Calculated properties

- Ta2MoB2 [P4/mbm, no. 127]: DFT (r2SCAN) mean Bader basin volume V_Bader of Ta 12.4 Å³, mean Bader basin volume V_Bader of Mo 14.9 Å³, mean Bader basin volume V_Bader of B 10.4 Å³
- MgPd8Cu2 [C2/m, no. 12]: DFT (r2SCAN) Pd 4d orbital occupancy per atom 9.4, occupied Pd 4d band centre relative to E_F -2.52 eV, Cu 3d orbital occupancy per atom 9.8, occupied Cu 3d band centre relative to E_F -2.00 eV
- V2CrNi6 [C2/m, no. 12]: DFT (r2SCAN) V 3d orbital occupancy per atom 4.0, occupied V 3d band centre relative to E_F -2.37 eV, Cr 3d orbital occupancy per atom 5.1, occupied Cr 3d band centre relative to E_F -2.32 eV, Ni 3d orbital occupancy per atom 8.8, occupied Ni 3d band centre relative to E_F -2.25 eV
- Fr2Ag2TiS4 [P42/mcm]: r²SCAN+rVV10 absolute value of eQV_zz/h at the titanium nucleus 7.45 MHz, highest nuclear quadrupole resonance frequency of titanium 1.60 MHz, V_zz at the S nucleus 4.55 ×10²¹ V/m², asymmetry parameter η of the S EFG tensor 0.56, absolute value of eQV_zz/h at the sulfur nucleus 7.64 MHz, highest nuclear quadrupole resonance frequency of sulfur 4.01 MHz
- TiAu6Al [C2/m]: DFT (r2SCAN) Ti 3d orbital occupancy per atom 2.9, occupied Ti 3d band centre relative to E_F -2.25 eV, Au 5d orbital occupancy per atom 9.7, occupied Au 5d band centre relative to E_F -5.11 eV, Al 3p orbital occupancy per atom 2.6, occupied Al 3p band centre relative to E_F -4.40 eV
- Mn2BiTe [P-6m2, no. 187]: DFT (r2SCAN) real part ε_1 of the complex permittivity for 633 nm light 11, optical dielectric constant (imaginary part, 633 nm) 26
- ordered Hf0.5Zr0.5AuGa [P-6m2, no. 187]: DFT (r2SCAN) average Bader charge of Hf 1.81 e, average Bader charge of Zr 1.56 e, average Bader charge of Au -1.53 e, average Bader charge of Ga -0.16 e
- KCuAsO4 [I-4, no. 82]: r²SCAN+U formation energy per atom -1.45 eV/atom
- Na6HCl5 [C2/m]: DFT (r2SCAN) electron effective mass m* 1.70 m₀
- BaZnCm2S5 [I4/mcm, no. 140]: DFT (r2SCAN) total magnetization 0.00 μB per formula unit
- NaSnF5 [C2/c, no. 15]: DFT (r2SCAN) average Bader charge of Na 0.92 e, average Bader charge of Sn 2.85 e, average Bader charge of F -0.75 e
- Sr5Pb3F [I4/mcm, no. 140]: DFT (r2SCAN) nearest-neighbour Sr–F distance 2.51 angstrom, NN Pb–Pb separation 3.10 angstrom, nearest-neighbour Sr–Pb distance 3.43 angstrom
- LaMgAuSi2 [I-4m2, no. 119]: DFT (r2SCAN) real part ε_1 of the complex permittivity for 633 nm light 7.1, optical dielectric constant (imaginary part, 633 nm) 17
- Nb5VMo4 [P4/mmm, no. 123]: DFT (r2SCAN) nearest-neighbour Nb–Mo distance 2.76 angstrom, nearest-neighbour Nb–V distance 2.78 angstrom
- Mg2Pt3In [Cmmm, no. 65]: DFT (r2SCAN) real part ε_1 of the complex permittivity for 633 nm light -5.0, optical dielectric constant (imaginary part, 633 nm) 13
- C4H6N4O4 [P-1]: r²SCAN+rVV10 energy above the ground-state hull 169 meV atom⁻¹, cohesion energy 4.72 eV/atom, ρ_calc 1.88 g cm⁻³
- barium manganese arsenide (BaMn2As2) [I4/mmm, no. 139]: GW (G0W0 from r²SCAN) computed bandgap energy 0.69 eV; vs experiment: band gap = 0.86 eV (single crystal, infrared transmission)
- C22H24Cl2N2O4 [P-1, no. 2]: r²SCAN+rVV10 absolute value of eQV_zz/h at the chlorine nucleus 67.9 MHz, highest nuclear quadrupole resonance frequency of chlorine 34.1 MHz
- Fe3ZnN [R-3m]: DFT (r2SCAN) nearest-neighbour Fe–N distance 1.91 angstrom, nearest-neighbour Fe–Zn distance 2.64 angstrom
- rubidium dichromate (Rb2Cr2O7) [C2/c, no. 15]: hybrid DFT (HSE06) computed smallest direct band-gap energy E_g,dir 4.32 eV, computed band gap with SOC 4.31 eV
- La2Zn2Ga [C2/m, no. 12]: DFT (r2SCAN) CIELAB lightness L* 81, CIE a* -1, CIE b* 1, chroma (C*_ab) 2
- La8RuCu2 [C2/m, no. 12]: DFT (r2SCAN) ħω_p 2.42 eV, v_F,rms 2.62 ×10⁵ m/s, ρ·λ 24.2 ×10⁻¹⁶ Ω m², ħω_p,min 1.89 eV, largest principal value of ω_p 2.72 eV, figure of merit ρλ along the optimal transport axis 20.2 ×10⁻¹⁶ Ω m²
- Ag8MnSe6 [Pmn21, no. 31]: DFT (r2SCAN) net magnetic moment μ 0.20 μB per atom
- Y6Zn23P [Fm-3m, no. 225]: DFT (r2SCAN) real part ε_1 of the complex permittivity for 633 nm light -1.5, optical dielectric constant (imaginary part, 633 nm) 26
- ordered Mg2.5Zn0.5PdIn [P4/mbm, no. 127]: DFT (r2SCAN) V/N 19.5 A^3/atom
- Cs3Pr2PmSe6 [C2/m, no. 12]: r²SCAN+rVV10 hole effective mass along [100] 0.61 m₀, b-axis hole effective mass 0.61 m₀, m_h* (⊥ ab plane) 3.5 m₀
- Pd8SnGe2 [Immm, no. 71]: DFT (r2SCAN) imaginary dielectric function ε_2 (interband only) at 0.5 eV 49, imaginary dielectric function ε_2 (interband only) at 0.75 eV 45, imaginary dielectric function ε_2 (interband only) at 1 eV 42, imaginary dielectric function ε_2 (interband only) at 1.25 eV 37, imaginary dielectric function ε_2 (interband only) at 1.5 eV 26, imaginary dielectric function ε_2 (interband only) at 2 eV 19
- Na3AlH6 [Fm-3m]: hybrid DFT (HSE06) computed bandgap energy 3.55 eV
- C8H12Cl6N4O2Re [P21/c]: r²SCAN+rVV10 energy above the ground-state hull 196 meV atom⁻¹, cohesion energy 4.40 eV/atom, ρ_calc 2.44 g cm⁻³, formation energy E_f calculated with spin–orbit coupling (SOC) -0.443 eV/atom
- K2TaH7 [C2/c]: hybrid DFT (HSE06) computed smallest direct band-gap energy E_g,dir 3.70 eV, computed band gap with SOC 3.65 eV, computed lowest direct energy gap with spin–orbit effects 3.70 eV
- ordered PuI0.5Cl1.5 [C2/m, no. 12]: r²SCAN+U V_zz at the I nucleus 7.35 ×10²¹ V/m², asymmetry parameter η of the I EFG tensor 0.09, absolute value of eQV_zz/h at the iodine nucleus 122 MHz, highest nuclear quadrupole resonance frequency of iodine 36.6 MHz
- ZrTi2Co [P4/mmm]: DFT (r2SCAN) CIELAB lightness L* 80, CIE a* 1, CIE b* 1, chroma (C*_ab) 1